First-principles data

Crystal  Symmetry  expt.  Method  Formation energy [eV/atom]
Ag2Sn2Ge3P6  I-42m  -  r²SCAN  0.0
CsGaP  Immm  -  r²SCAN  -0.5
Ca3Sc2S5  R-3m  -  r²SCAN  -2.3
TaW2Si6  C222  -  r²SCAN  -0.3
Ag2MgTe2  P42/nmc  -  r2SCAN+rVV10  -0.4
BaGa2Si4  Fddd  -  r²SCAN  -0.2
Li2Cd3Cl8  C2/m  -  r²SCAN  -1.6
MgTiTaN3  C2/m  -  r²SCAN  -1.5
Hg8S  P-62m  -  r2SCAN+rVV10  0.1
TaNbO4  C2/m  -  r²SCAN  -2.8
CsRbHfWB2O9  P21  -  r²SCAN  -2.7
Y2GaP  Cmcm  -  r²SCAN  -1.3
Ti3B4N  R-3m  -  r²SCAN  -1.3
Cd5Ga2Sb2S5  Imm2  -  r2SCAN+rVV10  -0.6
zinc-blende ZnSe  -  formation enthalpy = -164 kJ/mol (experimental value from handbooks)  r2SCAN+rVV10  -0.8
BiInO3  Pnma  -  HSEsol  -1.4
Bi2BeB2O7  P-421m  -  r2SCAN+rVV10  -2.2
ScIn6Sn  P4/mmm  -  r²SCAN  -0.1
Hf24N23  P31m  -  r²SCAN  -1.9
GaAl3O6  Cm  -  HSE  -2.8
ZnO  P63mc  ZnO (wurtzite, P63mc): formation enthalpy = -350.5 kJ/mol, or -1.816 eV/atom (298.15 K)  r²SCAN  -1.6
B8AsP  R3m  -  r2SCAN+rVV10  -0.2
K2TaSbO6  P23  -  r²SCAN  -2.3
Pd5SnGe2  I4/mcm  -  GGA-PBEsol  -0.5